- cubic MgScIrPt in F-43m: r2SCAN+SOC calculated band gap 0.00 eV
- monoclinic Ba2CN2BrI in Cm, external pressure of 6 GPa: PBE0 calculated band gap 5.64 eV
- orthorhombic MoPt2 in Immm, +0.8% (100) biaxial strain: HISS calculated band gap 0.00 eV
- hexagonal CSi3 in P-6m2: LDA calculated band gap 0.00 eV
- tetragonal BiIn in P4/mmm: HSE06 calculated band gap 0.00 eV
- baddeleyite-type TiO2 in P21/c, +3% biaxial strain in the (001) plane: PBEsol+DMFT calculated band gap 3.69 eV; vs experimental value: TiO2 (TiO2(B)): band gap = 3.0 eV (n-type)
- monoclinic KRbLaSbSe4 in P2/m: HSE06 calculated band gap 1.85 eV
- tetragonal HfRuN in P4/nmm: PBEsol calculated band gap 0.00 eV
- trigonal TlCdRhCl6 in P312, +1% (10-10) biaxial strain: GW (G0W0@PBEsol) calculated band gap 3.24 eV
- monoclinic IrRh2Te3S6 in C2/m: HISS calculated band gap 0.00 eV
- Mg4ZnHgO6 in C2/m: HSE06 calculated band gap 2.74 eV
- zinc-blende AlAs in F-43m, at 6 GPa: LDA calculated band gap 1.19 eV; vs experimental value: AlAs (F-43m) at ambient pressure: band gap = 2.16 eV (approximate)
- monoclinic VRh in P2/m, +2% biaxial strain in (001), no Poisson relaxation: HSE06 calculated band gap 0.00 eV
- tetragonal Al5As2Sb3 in I-4m2, +1% (001) biaxial strain: mBJ (remark: doubtful: the run may have ended in a false, metastable or unconverged electronic or spin state) calculated band gap 1.50 eV
- tetragonal indium tantalate in I41/a: HISS calculated band gap 5.08 eV
- rhombohedral Pb3CdSnS5 in R3m: r2SCAN+rVV10 calculated band gap 0.51 eV
- tetragonal TiAu2 in I4/mmm, [100] axis strained uniaxially by +2.4%: r2SCAN calculated band gap 0.00 eV
- ScSeH in P-6m2, on the lattice of ScSH: r2SCAN calculated band gap 0.90 eV
- tetragonal Cu4AgAl5 in P4/mmm: HSE06 calculated band gap 0.00 eV
- baddeleyite-type NbNO in P21/c: HSE06 calculated band gap 2.76 eV; vs experimental value: NbNO (P21/c): band gap = 2.1 eV (film)
- monoclinic BaSr2Pb3S6 in C2/m: HSE06 calculated band gap 2.49 eV
- HgBe5S3Se3 in P3m1: GW (G0W0@r2SCAN) calculated band gap 2.54 eV
- Mg2GeSe4 in Fd-3m, at 1.5 GPa: r2SCAN calculated band gap 0.00 eV; vs experimental value: Mg2GeSe4 (orthorhombic, Pnma) at ambient pressure: band gap = 2.02 eV (single crystal)
- monoclinic Pb2Si3 in C2/m: HSE06 calculated band gap 0.00 eV
- tetragonal Ir3PtGa4 in P4/mmm: HISS+SOC calculated band gap 0.00 eV
- tetragonal HfW2VC4 in P4/mmm: TM calculated band gap 0.00 eV
- B3P2Bi in P3m1, on the lattice of B3P2Sb: MVS calculated band gap 0.00 eV
- Ba2GaVO6 in Fm-3m: DSH calculated band gap 3.60 eV
- tetragonal Cs2GaCl5 in I4mm, at the lattice parameters of Cs2InCl5: DD-r2SCANH calculated band gap 7.31 eV
- monoclinic HfV4 in C2/m: PBEsol calculated band gap 0.00 eV
- Y2TeH4 in R-3m: HSE06 calculated band gap 1.81 eV
- rhombohedral sodium yttrium sulfide in R-3m: PBEsol calculated band gap 2.15 eV; vs experimental value: NaYS2 (R-3m): band gap = 4.01 eV (doped, band edge in photoluminescence excitation)